DFT results

We ran r2SCAN on the (0 1 0) surface plane of double perovskite IrLa2MgO6 (thickness t = 5.6 Å) and found that its EA is 4.1 eV.
We ran r2SCAN+rVV10 on Ga(Mg) in Ni2MgO4 (I41/amd) (1 of 4 replaced) and found that its calculated gap between the highest occupied and lowest unoccupied levels is 0.000 eV.
When neutral Vac(S) (site 2 of 3) in Cd6S5Se (C2) (36-atom simulation cell, with respect to the elemental phases) is calculated with r2SCAN, the E_form is 3.0 eV.
We ran r2SCAN on neutral Vac(Se) in AlTlLi2Se4 (I-4) (32-atom host supercell) and found that its calculated largest gap near EF is 1.501 eV and its calculated gap between the highest occupied and lowest unoccupied levels is 1.501 eV.
We ran PBEsol on Fe6ZrGe4 (R-3m) (remark: not the ground state) and found that its total magnetic moment per atom is 0.9 μB/atom.
We ran optB88-vdW on the (1 1 0) surface plane of VCo (Pm-3m) (thickness t = 6.1 Å) (remark: doubtful: it includes the strain energy of another functional's geometry) and found that its surface energy per unit area is 2.5 J/m2.
We ran HSE06 on In(Pd) in PdZrSi (Pnma) (1 of 8 replaced) and found that its substitutional energy is 2.7 eV.
We ran PET-OMat-S (machine-learned potential) on a neutral C-on-Si antisite in Ge3SiC (C2/m) (30-atom cell, from the pure elements) and found that its E_form is 0.9 eV.
When Cs2GeBr5I (I4mm) is calculated with r2SCAN, the bulk elastic modulus is 11 GPa.
We ran HSE06 on the (11-20) surface of MgAgCl3 (R-3) (6.5 Å film) and found that its VBM depth below vacuum is 8.0 eV.
When a neutral Nb vacancy in NbIrCo4 (F-43m) (24-atom cell, from the pure elements) is calculated with r2SCAN, the E_form is 3.8 eV.
We ran PBEsol on W substituting for Ni in L12 MnNi3 (Pm-3m) (1 in 24) and found that its substitutional energy is 0.3 eV.
When the (1 0 0) surface plane of YLaBC2 (I4mm) (thickness t = 7.5 Å) is calculated with HSE12, the VBM depth below vacuum is 3.9 eV.
When the (110) surface of CsRb4Br5 (I4/mmm) (13.9 Å film) is calculated with r2SCAN+D3(BJ), the surface energy per unit area is 0.2 J/m2.
When the (1 0 0) surface plane of SnPd2La2 (P4/mbm) (thickness t = 3.9 Å) is calculated with HSE06, the calculated Eg is 0.0 eV.
We ran SOGGA on the (1 0 1) surface plane of Ni2WTi3 (P4/mmm) (thickness t = 11.7 Å) and found that its calculated Eg is 0.0 eV.
We ran r2SCAN+SOC on Na(Al) in tetragonal AlPt3 (P4/mbm) (1 of 8 replaced) and found that its N(E) within ~0.4 eV of EF is 0.600 states/eV per atom.
Measurements on bulk HfN (Fm-3m) find a band gap of 0 eV (a metal, no gap). We ran vdW-DF-cx on the (10-10) surface of HfN (P63/mmc) (10.8 Å film) and found that its calculated Eg is 0.0 eV.
When MnCs2Cl4 (C2/m) is calculated with PBEsol, the unit-cell parameter a is 7.139 Å, the unit-cell edge length b is 7.139 Å and the unit-cell parameter c is 9.062 Å.
When neutral Vac(Ir) (4-fold site) in PdIr3Ca2Ge4 (P-4m2) (30-atom host supercell) is calculated with r2SCAN, the average outward relaxation of the first-neighbor shell around the defect is -0.012 Å and the largest atomic shift in the host crystal is 0.071 Å.
We ran PBEsol on Zr2C (P-3m1) and found that its volume is 17 Å³/atom.
When an ultrathin sheet of ReMo3TaS10 (Cm) (1 layer thick) is calculated with rVV10, the cleavage energy Ecl is 0.5 J/m2.
We ran LDA on neutral Vac(Al) in AlScGe (P4/nmm) (24-atom host supercell) and found that its N(E) within ~0.4 eV of EF is 0.546 states/eV per atom.
We ran r2SCAN+SOC on neutral Vac(Te) in ordered NbSe1.5Te0.5 (P-6m2) (36-atom simulation cell, with respect to the elemental phases) (remark: doubtful: it includes the strain energy of another functional's geometry) and found that its E_form is 0.7 eV.
When Sn substituting for Rh in CsCl-type RhIn (Pm-3m) (1 in 16) is calculated with PET-MAD-S 1.6 (machine-learned potential), the substitutional energy is 2.6 eV.
When a (10-10)-oriented slab of AgAu5 (approximately 9 Å in thickness, {11-20}-oriented in the parent hexagonal frame, nickel in place of the outermost gold) is calculated with r2SCAN (remark: doubtful), the total magnetic moment per atom is 0.3 μB/atom.
We ran CHGNet 0.3.0 (machine-learned potential) on the (11-20) surface of LuTlS2 (R-3m) (5.8 Å film) and found that its surface energy per unit area is 0.5 J/m2.
We ran PBEsol on the (0 1 0) surface plane of Al4CuRu4Nb (Amm2) (thickness t = 4.2 Å) and found that its work function is 4.7 eV.
When Pd2AuBi (Fm-3m) is calculated with SCAN+rVV10, the N(E) within ~0.2 eV of EF is 0.346 states/eV per atom and the Fermi velocity averaged over the Fermi surface is 8.381 10⁵ m/s.
When the (001) surface of BaCuGa2 (Cmcm) (10.6 Å film) is calculated with PBEsol, the work function is 3.6 eV.
When Ir2Hf2La (I4/mmm) is calculated with LDA, the N(E) within ~0.2 eV of EF is 0.842 states/eV per atom.
When Pd9FeZr2 (P4/mmm) is calculated with r2SCAN, the unit-cell parameter a is 3.966 Å and the unit-cell parameter c is 11.82 Å.